r2SCAN+U gives monoclinic VP<sub>2</sub>O<sub>7</sub> in #14 a n(V 3d) per atom summed over filled states of 2.9, an occupied V 3d band center relative to the valence band maximum of -3.69 eV, a n(P 3p) per atom summed over filled states of 1.1, an occupied P 3p band center relative to the valence band maximum of -6.31 eV, a n(O 2p) per atom summed over filled states of 5.0 and an occupied O 2p band center relative to the valence band maximum of -3.91 eV.
r²SCAN predicts that orthorhombic Zn<sub>10</sub>Cu<sub>2</sub>Sr in #69 has a distance between nearest copper atoms of 2.48 Å, a distance between nearest zinc atoms of 2.48 Å, a nearest-neighbour Cu–Zn distance of 2.52 Å and a nearest-neighbour Sr–Zn distance of 3.18 Å.
r²SCAN gives orthorhombic Pd<sub>5</sub>Mg<sub>3</sub> in #65 a mean atomic volume of 15.4 Å3/atom.
r2SCAN+rVV10 gives orthorhombic FeCsS<sub>2</sub> in #71 a mean atomic volume of 28.3 Å3/atom. In experiments on it, the volume is 28.79 Å³/atom (diffraction).
r2SCAN+rVV10 predicts that triclinic C<sub>8</sub>H<sub>11</sub>N<sub>5</sub> in #2 has a m<sub>e</sub>* (DOS) of 15 m₀, a conduction-band effective DOS at 300 K of 1.4e+21 cm^-3, an energy distance from the lowest conduction band to the next of 0.19 eV, a hole effective mass of 24 m₀, a m*<sub>DOS</sub>,h of 15 m₀ and an effective valence band density of states (300 K) of 1.5e+21 cm^-3.
r²SCAN predicts that Ni2Zn3Sn2 in P63/mmc has an ε′(633 nm) of -1.9 and a dielectric loss factor ε″ at 633 nm wavelength of 20.
HSE gives monoclinic AgS<sub>2</sub> in #9 a calculated E<sub>gap</sub> of 2.61 eV.
r²SCAN predicts that monoclinic Au<sub>8</sub>Ag<sub>2</sub>Pd in #12 (remark: metallic, and in good metals electrons carry most of the heat) has a B/G of 5.35, a compressional wave velocity of 3.32 km/s, a shear sound velocity of 1.28 km/s, a Debye sound velocity v<sub>D</sub> of 1.46 km/s, a θ<sub>Debye</sub> of 168 K and a theoretical minimum κ<sub>L</sub> of 0.49 W m⁻¹ K⁻¹.
r²SCAN predicts that monoclinic SnIn<sub>2</sub>Ba<sub>2</sub> in #12 has a mean interband ε″ (800–2500 nm) of 18.
r²SCAN predicts that tetragonal Mn<sub>2</sub>TiHf in #123 has an average Hf Bader charge of 0.90 e, an average Ti Bader charge of 1.00 e and an average Mn Bader charge of -0.95 e.
r2SCAN+rVV10 gives monoclinic C<sub>18</sub>H<sub>14</sub>N<sub>4</sub>S<sub>3</sub> in #15 an energy separation between the two highest valence bands of 0.24 eV.
r²SCAN predicts that hexagonal GaAgV<sub>4</sub>C<sub>2</sub> in #187 has an unscreened Drude plasma energy of 3.24 eV, a lowest principal unscreened plasma frequency of 2.21 eV, a lowest bulk plasmon energy of 13.23 eV, an absorptance averaged over the solar spectrum in the opaque limit of 43 %, a visible light transmission (VLT) through a 10 nm film of 22 % and an energy width ΔE of the hyperbolic window of 0.00 eV.
r2SCAN+rVV10 predicts that trigonal OsKRbCl<sub>6</sub> in #149 has a binding energy per atom relative to free atoms (SOC included) of 3.36 eV per atom.
r²SCAN gives hexagonal DyAl$_{3}$C$_{3}$ in P6$_{3}$/mmc, hexagonal a shear modulus of 148 GPa, a Young's modulus of 344 GPa, a lateral contraction ratio ν of 0.16, a density of 5.31 g/cm^3, a hydrostatic bulk modulus of 169 GPa and an elastic anisotropy (universal index) of 0.02.
r²SCAN predicts that cubic Al<sub>5</sub>La<sub>3</sub>S<sub>12</sub> in #230 has a B/G of 2.10, a compressional wave velocity of 6.06 km/s, a shear sound velocity of 3.27 km/s, a Debye sound velocity v<sub>D</sub> of 3.65 km/s, a θ<sub>Debye</sub> of 389 K and a theoretical minimum κ<sub>L</sub> of 0.90 W m⁻¹ K⁻¹.
r2SCAN+U+rVV10 shifted to the HSE06 gap predicts that trigonal CoNiKCl<sub>6</sub> in #149 has a n(0) of 1.87, an optical dielectric constant of 3.50, a refractive index n (λ = 589 nm) of 1.95, a Δn (long-wavelength limit) of 0.065, an optical anisotropy Δn (589 nm) of 0.088 and a V<sub>d</sub> of 14.